[PBE] CdHgSeTe (P3m1, #156): elastic constant C44 = 11.10 GPa, Poisson's ratio from the Hill-averaged bulk and shear moduli = 0.350, longitudinal sound velocity vl (polycrystalline) = 2.953 km/s, speed of sound (shear waves, polycrystal) = 1.420 km/s, Debye temperature ΘD from the average sound velocity = 147.0 K
[PBE] HgS (P6_3mc, #186) (remark: doubtful): elastic constant C44 = 12.28 GPa, Poisson's ratio from the Hill-averaged bulk and shear moduli = 0.368, longitudinal sound velocity vl (polycrystalline) = 3.110 km/s, speed of sound (shear waves, polycrystal) = 1.419 km/s, Debye temperature ΘD from the average sound velocity = 158.9 K [experiment: HgS (cinnabar, P3121): longitudinal speed of sound 2.4 km/s, transverse speed of sound 1.27 km/s; HgS (phase not stated): Debye temperature 152 K (calorimetric, extrapolated to 0 K)]
[MACE-MPA-0 (machine-learned potential)] tetragonal CoLa2O4 (I4/mmm, #139): elastic constant C44 = 56.72 GPa, Poisson's ratio from the Hill-averaged bulk and shear moduli = 0.315, longitudinal sound velocity vl (polycrystalline) = 5.470 km/s, speed of sound (shear waves, polycrystal) = 2.841 km/s, Debye temperature ΘD from the average sound velocity = 395.0 K
[MACE-MPA-0 (machine-learned potential)] C5HfSi4 (I-4, #82): elastic constant C44 = 114.6 GPa, Poisson's ratio from the Hill-averaged bulk and shear moduli = 0.310, longitudinal sound velocity vl (polycrystalline) = 7.717 km/s, speed of sound (shear waves, polycrystal) = 4.047 km/s, Debye temperature ΘD from the average sound velocity = 595.3 K
[SevenNet-0 (machine-learned potential)] CSi5Sn2 (P-42m, #111): elastic constant C44 = 30.16 GPa, Poisson's ratio from the Hill-averaged bulk and shear moduli = 0.350, estimated Vickers hardness (empirical correlation) = 3.760 GPa, longitudinal sound velocity vl (polycrystalline) = 5.178 km/s, speed of sound (shear waves, polycrystal) = 2.485 km/s, Debye temperature ΘD from the average sound velocity = 306.1 K
[PET-OMAD-S (machine-learned potential)] InGaSe2 (P4/mmm): elastic constant C44 = 17.79 GPa, Poisson's ratio from the Hill-averaged bulk and shear moduli = 0.351, longitudinal sound velocity vl (polycrystalline) = 3.688 km/s, speed of sound (shear waves, polycrystal) = 1.767 km/s, Debye temperature ΘD from the average sound velocity = 209.7 K
[PBE] Pt (Fm-3m, #225): elastic constant C44 = 64.87 GPa, Poisson's ratio from the Hill-averaged bulk and shear moduli = 0.397, longitudinal sound velocity vl (polycrystalline) = 3.922 km/s, speed of sound (shear waves, polycrystal) = 1.623 km/s, Debye temperature ΘD from the average sound velocity = 218.7 K [experiment: C44 76.5 GPa (single crystal, 300 K), Poisson's ratio 0.39 (298 K, annealed), longitudinal speed of sound 4.08 km/s (fcc, 293 K), transverse speed of sound 1.67 km/s (298 K), Debye temperature 240 K (low-temperature value)]
[EAM (force field)] Fe2Ni3 (P-3m1): elastic constant C44 = 10.09 GPa, Poisson's ratio from the Hill-averaged bulk and shear moduli = 0.405
[PET-MAD-S 1.6 (machine-learned potential)] SnGeS2 (P4/mmm): elastic constant C44 = 18.07 GPa, Poisson's ratio from the Hill-averaged bulk and shear moduli = 0.271, longitudinal sound velocity vl (polycrystalline) = 4.513 km/s, speed of sound (shear waves, polycrystal) = 2.531 km/s, Debye temperature ΘD from the average sound velocity = 297.2 K
[PET-OMat-S (machine-learned potential)] Mg3Se2Te (P-3m1, #164): elastic constant C44 = 36.36 GPa
[GFN1-xTB (tight binding)] Al3As6Ga4P (I-4m2, #119): elastic constant C44 = 39.69 GPa, Poisson's ratio from the Hill-averaged bulk and shear moduli = 0.283, estimated Vickers hardness (empirical correlation) = 4.619 GPa, longitudinal sound velocity vl (polycrystalline) = 4.819 km/s, speed of sound (shear waves, polycrystal) = 2.649 km/s, Debye temperature ΘD from the average sound velocity = 309.7 K
[MACE-MPA-0 (machine-learned potential)] GeSi4Sn (P3m1, #156): elastic constant C44 = 31.15 GPa, Poisson's ratio from the Hill-averaged bulk and shear moduli = 0.298, estimated Vickers hardness (empirical correlation) = 5.271 GPa, longitudinal sound velocity vl (polycrystalline) = 5.795 km/s, speed of sound (shear waves, polycrystal) = 3.106 km/s, Debye temperature ΘD from the average sound velocity = 361.9 K
[SevenNet-0 (machine-learned potential)] CdMg2O8Zn5 (R3m, #160): elastic constant C44 = 27.89 GPa, Poisson's ratio from the Hill-averaged bulk and shear moduli = 0.367, longitudinal sound velocity vl (polycrystalline) = 5.763 km/s, speed of sound (shear waves, polycrystal) = 2.644 km/s, Debye temperature ΘD from the average sound velocity = 378.2 K
[PBE] CdO2Zn (P3m1, #156): elastic constant C44 = 19.96 GPa, Poisson's ratio from the Hill-averaged bulk and shear moduli = 0.386, longitudinal sound velocity vl (polycrystalline) = 4.781 km/s, speed of sound (shear waves, polycrystal) = 2.059 km/s, Debye temperature ΘD from the average sound velocity = 282.8 K
[Stillinger-Weber (force field)] CdHg4Te5 (I-4m2): elastic constant C44 = 18.58 GPa, Poisson's ratio from the Hill-averaged bulk and shear moduli = 0.338, longitudinal sound velocity vl (polycrystalline) = 2.871 km/s, speed of sound (shear waves, polycrystal) = 1.422 km/s, Debye temperature ΘD from the average sound velocity = 147.0 K
[MACE-MPA-0 (machine-learned potential)] HgAs2O6 (P-31m): elastic constant C44 = 16.96 GPa, Poisson's ratio from the Hill-averaged bulk and shear moduli = 0.364, longitudinal sound velocity vl (polycrystalline) = 5.183 km/s, speed of sound (shear waves, polycrystal) = 2.399 km/s, Debye temperature ΘD from the average sound velocity = 350.3 K